First-principles data

crystal; symmetry; lab value; method; remark; cell volume per atom [A^3/atom]
Cu₃AgGe₄P₄S₄; R3m; -; DFT (PBEsol); -; 19.1
BaCdOPo; P6₃mc; -; PET-MAD-S 1.6 (machine-learned potential); -; 29.0
HfFe4Ni; F-43m; -; hybrid DFT (HSE06); -; 13.8
Au7CuAl2; I4/mmm; -; PET-OMAD-S (machine-learned potential); doubtful: it relaxed to a cell whose proportions differ from the given one's by over 8%; 17.1
Mo₂As₂P; Cm; -; PET-OMat-S (machine-learned potential); -; 17.0
corundum-type V2O3; R-3c; volume 9.91 Å³/atom (diffraction); PET-OMat-S (machine-learned potential); -; 10.7
AuInSn; F-43m; -; DFT (r2SCAN); -; 24.4
SnWMoS₆; Cm; -; rev-vdW-DF2; -; 19.6
ordered SrTe₁.₅Se₁.₅; Cm; -; AM05; -; 28.3
ZrRh₆Ga; P4/mmm; -; DFT (PBEsol); -; 14.3
Hf₈Ti₄Os₃Ru; I4/mmm; -; DFT (PBEsol); -; 17.9
Ca2Cu4SiGe; P-3m1; -; DFT (r2SCAN); -; 18.1
BaSr₄Ca₈; C2/m; -; MACE-MPA-0 (machine-learned potential); -; 47.5
TaCo6Ge6; P6/mmm; -; DFT (PBEsol); -; 12.5
ordered Ti₀.₅Hf₀.₅Pd₃; P4/mmm; -; SevenNet-0 (machine-learned potential); -; 15.7
AuCu₃Sn₄; P-3m1; -; SevenNet-l3i5 (machine-learned potential); -; 20.3